Simulation summary

According to DFT (r2SCAN), lead substituting for gallium (PbGa) in In5Ga3As8 [#146] (substitution level 1/6) has a lattice constant a of 10.33 Å, a lattice constant c of 12.71 Å, a mean distance from the doped site to its 4 nearest neighbours of 2.845 Å and a change in volume per atom of 2.146 %. At the DFT (r2SCAN) level, SrRh2Al2 [#129] shows a lattice constant a of 4.350 Å, a lattice constant c of 10.06 Å, a density of 6.063 g/cm³, a mean distance to the nearest neighbour of 2.640 Å and a shortest distance between two atoms of 2.469 Å. According to DFT (r2SCAN), Cr2B [Fddd] has a lattice constant a of 4.189 Å, a lattice constant b of 7.293 Å, a lattice constant c of 14.51 Å, a density of 6.882 g/cm³, a mean distance to the nearest neighbour of 2.154 Å and a shortest distance between two atoms of 2.103 Å. Experimentally, it has a = 4.261, b = 7.402, c = 14.704 Å (powder, X-ray diffraction, on the paper's own axes) and a density of 6.53 g/cm³ (orthorhombic, calculated from the unit cell). According to hybrid DFT (HSE06), Zn2ZrF8 [#12] has a lattice constant a of 9.486 Å, a lattice constant b of 7.026 Å, a lattice constant c of 4.316 Å, a density of 4.323 g/cm³, a mean distance to the nearest neighbour of 1.999 Å and a β of the conventional cell of 92.82 °. According to DFT (PBEsol), CoCuSn2 [#187] has a lattice constant a of 4.002 Å, a lattice constant c of 9.967 Å, a density of 8.645 g/cm³, a mean distance to the nearest neighbour of 2.531 Å and a shortest distance between two atoms of 2.424 Å. According to DFT (r2SCAN), Mg6LaSc [P4/mmm] has a lattice constant a of 5.158 Å and a lattice constant c of 7.382 Å. According to DFT (r2SCAN), Pt12HfIn7 [#187] (near pair) has a lattice constant a of 5.616 Å, a lattice constant c of 27.69 Å and a shortest distance between the two Hf atoms of 3.242 Å. According to DFT (r2SCAN), Ti3Rh [Cmcm] has a lattice constant a of 6.383 Å, a lattice constant b of 8.894 Å, a lattice constant c of 4.399 Å, a density of 6.556 g/cm³, a mean distance to the nearest neighbour of 2.633 Å and a shortest distance between two atoms of 2.615 Å. At the DFT (r2SCAN) level, Mo3N2 [R-3c] shows a lattice constant a of 5.005 Å, a lattice constant c of 15.67 Å, a density of 9.259 g/cm³, a mean distance to the nearest neighbour of 2.078 Å and a shortest distance between two atoms of 2.078 Å. At the r²SCAN+D3(BJ) level, AgSe2NbO7 [Cmcm] shows a lattice constant a of 10.74 Å, a lattice constant b of 7.776 Å and a lattice constant c of 7.291 Å. Experimentally, AgSe2NbO7 (Cmcm) has a = 10.813, b = 7.792, c = 7.363 Å (293 K, diffraction, on the paper's own axes). At the DFT (r2SCAN) level, platinum substituting for palladium (PtPd) (6-fold site) in Pd7ZnAs2Te2 [#12] (substitution level 1/28) shows a lattice constant a of 5.569 Å, a lattice constant b of 5.572 Å, a lattice constant c of 14.82 Å, a mean distance from the doped site to its 6 nearest neighbours of 2.690 Å and a change in volume per atom of 0.021 %. According to DFT (r2SCAN), antimony substituting for germanium (SbGe) in Fe2AlGe [#225] (substitution level 1/8) has a lattice constant a of 5.692 Å, a mean distance from the doped site to its 8 nearest neighbours of 2.505 Å and a change in volume per atom of 1.686 %. According to DFT (r2SCAN), CoNi2Cu [#123] has a lattice constant a of 2.482 Å and a lattice constant c of 6.986 Å. According to DFT (r2SCAN), Sr substituting for K in KLaSiS4 [P21] (1 in 4) has a lattice constant a of 6.660 Å, a lattice constant b of 6.603 Å, a lattice constant c of 8.420 Å, a mean distance from the doped site to its 8 nearest neighbours of 3.227 Å and a change in volume per atom of -3.707 %. At the hybrid DFT (HSE06) level, baryte-type CsMnO4 shows a lattice constant a of 10.12 Å, a lattice constant b of 5.971 Å and a lattice constant c of 8.102 Å. In experiments on CsMnO4 (Pnma), a = 10.063, b = 5.801, c = 7.944 Å (diffraction, on the paper's own axes). According to DFT (r2SCAN), Nb16CuRh15 [I4/mmm] has a lattice constant a of 8.036 Å and a lattice constant c of 15.44 Å. At the DFT (r2SCAN) level, Ga2Al2As3Sb [#156] shows a lattice constant a of 4.085 Å and a lattice constant c of 13.46 Å. At the DFT (r2SCAN) level, TiPt6Zn [P4/mmm] shows a lattice constant a of 3.921 Å, a lattice constant c of 7.764 Å, a density of 17.86 g/cm³, a mean distance to the nearest neighbour of 2.750 Å and a mean distance from Zn to its 12 nearest neighbours of 2.774 Å. According to DFT (r2SCAN), cadmium substituting for zinc (CdZn) (site 1 of 2) in MgZn4O5 [#71] (substitution level 1/20) has a lattice constant a of 3.026 Å, a lattice constant b of 4.277 Å, a lattice constant c of 15.12 Å, a mean distance from the doped site to its 6 nearest neighbours of 2.250 Å and a change in volume per atom of 1.500 %. At the DFT (r2SCAN) level, phosphorus substituting for oxygen (PO) in ZnGa2O4 spinel (substitution level 1/16) shows a lattice constant a of 8.465 Å, a mean distance from the doped site to its 4 nearest neighbours of 2.278 Å and a change in volume per atom of 5.004 %. According to DFT (r2SCAN), zinc substituting for aluminum (ZnAl) (site 3 of 3) in GaAl5P6 [#115] (substitution level 1/20) has a lattice constant a of 3.861 Å, a lattice constant c of 16.50 Å, a mean distance from the doped site to its 4 nearest neighbours of 2.373 Å and a change in volume per atom of -0.122 %. At the DFT (r2SCAN) level, chromium substituting for manganese (CrMn) in TaNbMoMn [#99] (substitution level 1/8) shows a lattice constant a of 3.142 Å, a lattice constant c of 6.285 Å, a mean distance from the doped site to its 8 nearest neighbours of 2.696 Å and a change in volume per atom of 0.187 %. According to DFT (r2SCAN), indium substituting for tin (InSn) in ZrRu2Sn [#225] (substitution level 1/8) has a lattice constant a of 6.436 Å, a mean distance from the doped site to its 8 nearest neighbours of 2.804 Å and a change in volume per atom of 0.099 %. At the hybrid DFT (HSE06) level, Cu2InAlS2Se2 [C2] shows a lattice constant a of 7.884 Å, a lattice constant b of 11.10 Å, a lattice constant c of 5.594 Å, a density of 4.707 g/cm³, a mean distance to the nearest neighbour of 2.350 Å and a mean distance from In to its 4 nearest neighbours of 2.533 Å. At the DFT (r2SCAN) level, Sb substituting for Te in HfTeH2 [R3m] (1 in 16) shows a lattice constant a of 3.574 Å, a lattice constant c of 14.97 Å, a mean distance from the doped site to its 11 nearest neighbours of 2.987 Å and a change in volume per atom of -0.191 %. According to hybrid DFT (HSE06), LiAgAl2S4 [#121] has a lattice constant a of 5.256 Å and a lattice constant c of 11.82 Å. At the DFT (r2SCAN) level, nickel substituting for gallium (NiGa) (3-fold site) in FeGa3 [#136] (substitution level 1/24) (remark: doubtful) shows a lattice constant a of 6.136 Å, a lattice constant c of 6.617 Å, a mean distance from the doped site to its 3 nearest neighbours of 2.539 Å and a change in volume per atom of 0.268 %. At the DFT (r2SCAN) level, antimony substituting for selenium (SbSe) in Cd3S2Se [#43] (substitution level 1/4) shows a lattice constant a of 8.420 Å, a lattice constant b of 25.57 Å, a lattice constant c of 12.00 Å, a mean distance from the doped site to its 4 nearest neighbours of 2.768 Å and a change in volume per atom of 1.618 %. At the DFT (r2SCAN) level, Ga substituting for Ta in Ta2Co [I4/mcm] (1 in 16) shows a lattice constant a of 6.063 Å, a lattice constant c of 4.959 Å, a mean distance from the doped site to its 15 nearest neighbours of 2.963 Å and a change in volume per atom of -0.676 %. At the DFT (r2SCAN) level, TlZnCl3 [#9] shows a lattice constant a of 8.535 Å, a lattice constant b of 10.01 Å and a lattice constant c of 6.988 Å. At the DFT (r2SCAN) level, Zr substituting for Hf (6-fold site) in Hf2Rh [Fd-3m] (1 in 16) shows a lattice constant a of 12.32 Å, a mean distance from the doped site to its 6 nearest neighbours of 2.794 Å and a change in volume per atom of 0.284 %. According to DFT (r2SCAN), Pb substituting for Tl (site 2 of 2) in AuTlSb [Pna21] (1 in 8) has a lattice constant a of 6.641 Å, a lattice constant b of 14.57 Å, a lattice constant c of 6.638 Å, a mean distance from the doped site to its 4 nearest neighbours of 3.006 Å and a change in volume per atom of -0.167 %.